We ran Hartree-Fock on NaSbTe₂ (Fdd2, no. 43) (remark: doubtful: it includes the strain energy of another functional's geometry) and found that its energy relative to the C2/c order is 31.54 meV/atom.

When MoRbBr₆ (R3̄m, no. 166) is calculated with MS0, the calculated band gap is 0.4 eV.

We ran LAK on IrLaAs (I4₁md, no. 109) (-4.5% uniaxial strain along [100]) (remark: doubtful: the average over energy may be far from the value at the Fermi level itself, and can even change the other way) and found that its density of states within about 0.2 eV of the Fermi level is 0.493 states/eV per atom.

We ran mBEEF on cesium fluorosilicate (Fm3̄m, no. 225) (on the lattice of Cs2RuF6) and found that its calculated smallest direct gap is 7.737 eV.

When PtBaGe (P2₁3, no. 198) (-3% biaxial strain in the (001) plane) is calculated with DFT (r2SCAN), the density of states within about 0.4 eV of the Fermi level is 0.275 states/eV per atom, the energy relative to the unstrained cell is 13.41 meV/atom and the mean in-plane stress, positive in tension is -2.657 GPa.

We ran DFT (LDA) on AuCu3Sn4 (C2/m) (-2.4% biaxial strain in the (100) plane, other dimensions held) and found that its density of states within about 0.2 eV of the Fermi level is 0.308 states/eV per atom.

We ran DFT (PBEsol) on SnGa₂PtO₆ (R3, no. 146) and found that its volume is 11 Å³ per atom.

When Ni₃Pt₄Mn₂Fe₃ (P2/m, no. 10) is calculated with EV93 (remark: not the ground state), the magnetic moment is 1.6 μB per atom.

We ran hybrid DFT (HSE06) on KTO (Pnma, no. 62) (at 3 GPa) and found that its volume is 15 Å³ per atom. As measured, KTaO3 (Pm-3m) at ambient pressure has a volume of 12.69 Å³/atom (298 K, diffraction).

When W₅Ta₄ (C2/m, no. 12) is calculated with DFT (r2SCAN), the density is 18.07 g/cm³, the mean distance to the nearest neighbour is 2.750 Å, the lattice constant a is 9.774 Å, the lattice constant b is 4.530 Å, the lattice constant c is 8.374 Å and the β of the conventional cell is 125.5 °.

We ran r2SCAN+rVV10 on BaLi4Sb2 (R-3m) and found that its volume is 25 Å³ per atom.

We ran DFT (r2SCAN) on Cu₂LiMg₃ (P4/mmm, no. 123) and found that its volume is 17 Å³ per atom.

We ran DFT (PBEsol) on TlMgO₆Cl (P312, no. 149) (remark: without LO-TO splitting) and found that its highest zone-center phonon is 670 cm⁻¹.

When Al₂SSe₂ (Cc, no. 9) (+0.5% uniaxial strain along [001]) is calculated with GLLB-SC, the calculated smallest direct gap is 4.807 eV.

We ran DFT (r2SCAN) on In₂Ir₃Sr (P6/mmm, no. 191) and found that its formation energy is -0.3 eV per atom.

We ran EV93 on Al₆Se₅S (P3m1, no. 156) (-1.5% biaxial strain in the (0001) plane) and found that its electron effective mass is 0.61 electron masses.